Simulation summary

Task: estimate the DFT (PBEsol) result for indium monoselenide (space group Pnma).
Answer: cell volume per atom 25.5 Å³/atom

Q: What does revTPSS give for MnSbO3 (space group R3m) (-3% (0001) biaxial strain, out-of-plane dimension fixed)?
A: The largest on-site spin moment is 3.623 μB.

Q: What does PBE+SOC give for a 2D slab of Sc2Se2Te (remark: without LO-TO splitting)?
A: The maximum zone-center phonon frequency (no LO-TO splitting) is 264 1/cm.

Task: estimate the PBE+D3(BJ) result for CuAlNBr (space group R3m).
Answer: cell volume per atom 16.5 Å³/atom

Q: What does DFT-LDA give for NbW2MoSe8 (space group Imm2) (remark: doubtful)?
A: The D(E) averaged from about 0.4 eV below to about 0.4 eV above EF is 0.278 states/eV per atom.

Task: estimate the rev-vdW-DF2 result for CdGeS2 (space group I4/mcm) (+1.2% (001) biaxial strain).
Answer: cell volume per atom 26.5 Å³/atom

Q: What does DFT (PBEsol) give for ordered Mo0.5W0.5O2 (space group Cmmm)?
A: The ρ is 8.712 g/cm³, the average nearest-neighbour interatomic distance is 1.963 angstrom, the unit-cell parameter a is 6.967 angstrom, the b-axis length is 6.992 angstrom, the c lattice constant is 2.690 angstrom and the mean distance d_avg of the 6 nearest atoms from the Mo site is 2.019 angstrom.

Q: What does PBE+D3(BJ) give for ordered MoSe1.5Te0.5 (space group P3m1) (-0.75% (0001) biaxial strain)?
A: The strain-induced change in total energy is 1.622 meV per atom and the average in-plane stress (σxx + σyy)/2 (tensile > 0) is -1.576 GPa.

Task: estimate the rSCAN result for rhombohedral potassium niobate (remark: doubtful).
Answer: reciprocal of the direction-averaged inverse hole effective mass 1.692 m_e

Task: estimate the DFT (PBEsol) result for a 2D slab of GeBi2S2Te2 (uniaxial ΔL/L0 = +0.8% along the in-plane direction orthogonal to a shortest lattice vector) (remark: without LO-TO splitting).
Answer: maximum zone-center phonon frequency (no LO-TO splitting) 237 1/cm

Task: estimate the r2SCAN meta-GGA result for Rb6ClBr5 (space group C2/m) (-0.5% (100) biaxial strain).
Answer: me* 0.34 m_e

Task: estimate the MACE-MPA-0 (machine-learned potential) result for B2 NbRu (space group Pm-3m).
Answer: cell volume per atom 16.1 Å³/atom
When it is measured, the volume is 16.14 Å³/atom (diffraction).